Compound & Symmetry & Case & Functional & Remark & Result & experiment \\
\hline
Co2Si-type distrontium germanide & - & - & r²SCAN's bands fitted to HSE06's (with spin-orbit coupling) & - & band gap used in the calculation (HSE06 with spin-orbit coupling) 0.77 eV & - \\
strontium zinc oxysulfide & P63mc & - & r2SCAN & - & bulk modulus B_0 70 GPa & - \\
Cs2MgSnTe4 & I-42m & - & r²SCAN+rVV10 & - & V/N 39 Å³ per atom & - \\
NdBr2Cl & Pm & - & HSE06 & 4f levels left out & calculated E_gap 4.7 eV & - \\
chalcopyrite MgSiAs2 & I-42d & - & AMSET without the carriers' screening of phonons (r²SCAN's bands fitted to HSE06's, with spin-orbit coupling) & - & hole mobility at 600 K (AMSET) 63 cm²/Vs; (S²σ)_max for hole doping (AMSET, T = 600 K) 18.9 μW/(cm K²); p-type Seebeck coefficient S (10¹⁹ cm⁻³, 600 K, AMSET) 334 μV/K; figure of merit zT at 600 K and optimal hole doping, using an assumed value of κ_l 0.55; hole mobility μ_h at 600 K along the second-highest-mobility axis (AMSET) 51 cm²/Vs; intrinsic hole–polar-phonon scattering rate at 600 K 48.4 per ps & - \\
Nb3Sr4O10 & Pbca & wavelength: 633, thickness: 10 & r²SCAN, from the optical spectrum & - & free-carrier plasma energy 3.51 eV & - \\
barium cerium oxide & Pm-3m & - & HSE06 & - & magnetic moment 0.0 μ_B/atom & - \\
perovskite NbCaO3 & - & - & r2SCAN & - & V/N 12 Å³ per atom & - \\
Y3LaSe4 & R-3m & - & r²SCAN+rVV10 & - & formation energy from the elements -2.1 eV atom⁻¹ & - \\
ThNd5Sb6 & C2/m & - & r²SCAN+rVV10 & - & crystallographic density D_x 7.20 g/cm3; energy relative to competing phases -7 meV per atom; DOS(E_F) 0.21 per eV per atom & - \\
Y3InO6 & R-3 & - & HSE06 & - & calculated smallest direct band-gap energy E_g,dir 5.37 eV; calculated E_g^SOC 5.19 eV & Y1.5In0.5O3 (alloy, Ia-3): band gap 4.7 eV (film, UV-vis transmission) \\
perovskite gadolinium orthogallate & - & (100) slab & r2SCAN & - & surface energy γ 1.4 J/m2 & - \\
ZnTiN2 & Pna21 & (110) surface & r2SCAN & - & surface energy γ 1.7 J/m2 & - \\
dirubidium pentafluoroaluminate & P4/mmm & - & HSE06 & - & calculated smallest direct band-gap energy E_g,dir 8.38 eV & - \\
WC-type zirconium monotelluride & - & - & r2SCAN & - & crystallographic density D_x 7.46 g/cm3; energy relative to competing phases -24 meV per atom; DOS(E_F) 0.127 per eV per atom & - \\
Ca2ZnGe2O7 & P-421m & (101) surface & r2SCAN & - & surface energy γ 0.8 J/m2 & - \\
Pb7GeO16 & Immm & - & HSEsol & - & formation energy from the elements -0.9 eV atom⁻¹ & - \\
Co3MnGe2 & Pmma & double counting: fixed, bands: r2scan, kelvin: 600, wavelength: 5000 & r²SCAN+DMFT at 600 K with a fixed double counting, paramagnetic, from the conductivity under 0.5 eV & - & DMFT plasma frequency from the optical conductivity below 0.5 eV 4.00 eV & - \\
Zr2NiN2 & I4/mmm & - & r2SCAN & - & V/N 12 Å³ per atom & - \\
B1 strontium monotelluride & - & - & G0W0 from r²SCAN & - & calculated minimum direct G0W0 band gap without excitonic effects 4.11 eV & - \\
Ti5NbC3 & C2/m & - & r²SCAN+rVV10 & - & V/N 13 Å³ per atom & - \\
CuSm3SiS7 & P63 & (20-21) slab & r²SCAN+rVV10 & - & surface energy γ 0.9 J/m2 & - \\
NdPdBi & F-43m & - & r²SCAN+rVV10 & - & formation energy from the elements -1.1 eV atom⁻¹ & - \\
InGeTe3 & P-31m & - & phonons at Γ and the response to a field (r²SCAN+rVV10) & - & static relative permittivity supplied to AMSET 18.1; effective polar optical phonon energy ħω_po 16 meV & - \\
tetragonal dimagnesium cobalt pentahydride & - & - & r²SCAN+rVV10 & - & magnetic moment 0.0 μ_B/atom & - \\
Y3NiGe3 & C2/m & - & phonons alone in r²SCAN, at 300 K & - & r2SCAN electron mean free path at 300 K, including any spin-orbit correction 3.5 nm; ρ_ph(300 K) 89.02 μΩ-cm & - \\
NiBe4Al & F-43m & - & anisotropic Eliashberg theory in r²SCAN & - & anisotropic Migdal–Eliashberg critical temperature T_c (r²SCAN, SOC-corrected where applicable) 0.0 K & - \\
NaNdFeWO6 & P21 & - & r²SCAN+U & - & formation energy from the elements -2.6 eV atom⁻¹ & - \\
A15 OsMo3 & Pm-3n & - & r2SCAN & - & magnetic moment 0.0 μ_B/atom & - \\
La2GeAs & Cmcm & - & r2SCAN & - & magnetic moment 0.0 μ_B/atom & - \\
Hf3Sr2O8 & P-1 & - & HSE06 & - & formation energy from the elements -3.4 eV atom⁻¹ & - \\
cubic double perovskite TaScBa2O6 & - & - & r2SCAN & - & lattice thermal conductivity along the a axis at 300 K from the Boltzmann transport equation with r2SCAN 7.55 W/(m·K); b-axis lattice thermal conductivity at 300 K from the Boltzmann transport equation with r2SCAN 7.55 W/(m·K); κ_ph ∥ c (300 K, BTE, r2SCAN) 7.55 W/(m·K); Λ_50 at 300 K (phonon BTE, r2SCAN) 23.0 nm; r2SCAN-BTE orientationally averaged lattice thermal conductivity at 300 K in the isotopically pure limit 7.58 W/(m·K); proportion of heat-carrying phonon scattering due to four-phonon interactions in an r2SCAN BTE calculation at 300 K 7.9 % & - \\